Ni4Ag3In3 [P2/m, No. 10], biaxial ε∥ = +2.25%, (100) plane by PBE → lattice constant a 5.226 Å, lattice constant b 4.496 Å, lattice constant c 7.607 Å, density 8.388 g/cm³, mean distance to the nearest neighbour 2.604 Å, shortest distance from Ni to its first shell of neighbours 2.560 Å
LaAgV2O6 [P4/mmm], at 2 GPa by PBE → lattice constant a 3.832 Å, lattice constant c 7.689 Å, density 6.541 g/cm³, mean distance to the nearest neighbour 2.057 Å, shortest distance from V to its first shell of neighbours 1.834 Å, longest distance from V to its first shell of neighbours 2.010 Å
Na5MnF8 [C2/m, No. 12] by PBE+U → lattice constant a 11.53 Å, lattice constant b 6.511 Å, lattice constant c 6.734 Å, β of the conventional cell 124.0 °
V2WMoS8 [Pmm2, No. 25], biaxial ε∥ = +0.8%, (010) plane by PBE+D3(BJ) → lattice constant a 3.170 Å, lattice constant b 11.75 Å, lattice constant c 5.502 Å, density 5.171 g/cm³, mean distance to the nearest neighbour 2.359 Å, shortest distance from V to its first shell of neighbours 2.344 Å
SrCaFeNbO6 [F-43m] by PBE (remark: doubtful: the run may have ended in a false, metastable or unconverged electronic or spin state) → lattice constant a 7.857 Å, density 5.101 g/cm³, mean distance to the nearest neighbour 2.117 Å, shortest distance from Ca to its first shell of neighbours 2.778 Å, longest distance from Ca to its first shell of neighbours 2.778 Å
TiVO3 [R3c, No. 161], biaxial ε∥ = -0.8%, (11-20) plane by PBE → lattice constant a 5.013 Å, lattice constant c 14.29 Å, density 4.662 g/cm³, mean distance to the nearest neighbour 1.962 Å, shortest distance from O to its first shell of neighbours 1.944 Å, longest distance from O to its first shell of neighbours 2.141 Å
Tl2Ba2CuO6 [I4/mmm] by PBE → lattice constant a 3.905 Å, lattice constant c 23.82 Å, density 7.708 g/cm³, mean distance to the nearest neighbour 2.140 Å; vs expt.: a = 3.866, c = 23.225 Å, density 8.06 g/cm³
HfWTi2O8 [Pm, No. 6] by r2SCAN → lattice constant a 4.721 Å, lattice constant b 3.016 Å, lattice constant c 9.440 Å, density 7.241 g/cm³, mean distance to the nearest neighbour 1.967 Å, β of the conventional cell 90.66 °
beta-iron monoboride, biaxial ε∥ = -1.2%, (100) plane by PBE → lattice constant a 5.482 Å, lattice constant b 2.913 Å, lattice constant c 3.947 Å, density 7.026 g/cm³, mean distance to the nearest neighbour 1.950 Å, shortest distance from Fe to its first shell of neighbours 2.122 Å; vs expt.: FeB (Pnma): a = 5.505 Å (powder XRD, on the paper's own axes); unstrained FeB (orthorhombic, Pnma): density 6.73 g/cm³ (theoretical density)
Mg2Mn3AlSe8 [R-3m], +2% biaxial strain in the (11-20) plane by PBEsol → lattice constant a 7.641 Å, lattice constant c 18.93 Å, density 4.631 g/cm³, mean distance to the nearest neighbour 2.558 Å, shortest distance from Mn to its first shell of neighbours 2.552 Å, longest distance from Mn to its first shell of neighbours 2.585 Å
La2FeAlO6 [R-3] by PBEsol → lattice constant a 5.363 Å, lattice constant c 13.00 Å, density 7.027 g/cm³, mean distance to the nearest neighbour 2.007 Å, shortest distance from O to its first shell of neighbours 1.888 Å, longest distance from O to its first shell of neighbours 1.915 Å
quadruple perovskite calcium copper titanium oxide, biaxial ε∥ = -1.5%, (111) plane by PBEsol → lattice constant a 7.330 Å, density 5.181 g/cm³, mean distance to the nearest neighbour 1.965 Å, shortest distance from Ca to its first shell of neighbours 2.552 Å, longest distance from Ca to its first shell of neighbours 2.589 Å, strain normal to the (111) plane 1.335 %; vs expt.: unstrained CaCu3Ti4O12 (Im-3): a = 7.382 Å
Ti6AgAu [I4/mmm] by PBE → lattice constant a 5.780 Å, lattice constant c 8.161 Å, density 7.212 g/cm³, mean distance to the nearest neighbour 2.888 Å
LiNbO3-type lithium metatantalate by PBEsol → lattice constant a 5.128 Å, lattice constant c 13.74 Å, density 7.512 g/cm³, mean distance to the nearest neighbour 1.935 Å, shortest distance from O to its first shell of neighbours 1.910 Å, longest distance from O to its first shell of neighbours 2.274 Å; vs expt.: a = 5.151, c = 13.775 Å (synchrotron powder X-ray diffraction), density 7.45 g/cm³ (3m, single crystal)
In3P2Sb [P3m1] by PBEsol → lattice constant a 4.301 Å, lattice constant c 10.60 Å, density 5.165 g/cm³, mean distance to the nearest neighbour 2.587 Å
LaCr4Si2 [Pnnm, No. 58] by PBE → lattice constant a 6.873 Å, lattice constant b 15.71 Å, lattice constant c 4.066 Å
H12CrN4Cl2I [C2/m, No. 12] by PBEsol → lattice constant a 9.124 Å, lattice constant b 7.987 Å, lattice constant c 7.727 Å, density 2.047 g/cm³, mean distance to the nearest neighbour 1.290 Å, β of the conventional cell 113.6 °; vs expt.: a = 9.877, b = 8.497, c = 6.047 Å (crystal structure refinement, on the paper's own axes)
Li5V2O6 [Cc, No. 9] by PBE+U → lattice constant a 5.103 Å, lattice constant b 9.158 Å, lattice constant c 10.43 Å, β of the conventional cell 90.60 °
CrFeCl4 [Cm, No. 8], biaxial ε∥ = +2.4%, (001) plane by rev-vdW-DF2 → lattice constant a 6.447 Å, lattice constant b 3.541 Å, lattice constant c 11.40 Å, density 3.190 g/cm³, mean distance to the nearest neighbour 2.434 Å, shortest distance from Fe to its first shell of neighbours 2.470 Å
MgZn5O6 [Cm, No. 8] by PBE → lattice constant a 11.99 Å, lattice constant b 3.294 Å, lattice constant c 7.762 Å, density 5.004 g/cm³, mean distance to the nearest neighbour 1.997 Å, β of the conventional cell 104.6 °
WReO6 [P4/mmm] by PBE → lattice constant a 3.800 Å, lattice constant c 7.602 Å, density 7.052 g/cm³, mean distance to the nearest neighbour 1.889 Å, longest distance from O to its first shell of neighbours 1.929 Å
W2Mo2Te5SSe2 [Cm], -2.4% biaxial strain in the (100) plane by r2SCAN+rVV10 → lattice constant a 28.58 Å, lattice constant b 3.349 Å, lattice constant c 5.794 Å, density 8.481 g/cm³, mean distance to the nearest neighbour 2.567 Å, shortest distance from Te to its first shell of neighbours 2.696 Å
SiGe [P-6m2, No. 187], P = 1 GPa by PBE → lattice constant a 3.935 Å, lattice constant c 13.00 Å, density 3.837 g/cm³, mean distance to the nearest neighbour 2.412 Å, shortest distance from Si to its first shell of neighbours 2.384 Å, longest distance from Si to its first shell of neighbours 2.431 Å
Sn3Si5C4Ge4 [P3m1, No. 156], P = 5 GPa by r2SCAN → lattice constant a 3.594 Å, lattice constant c 24.23 Å, density 5.116 g/cm³, mean distance to the nearest neighbour 2.139 Å, shortest distance from C to its first shell of neighbours 1.874 Å, longest distance from C to its first shell of neighbours 2.197 Å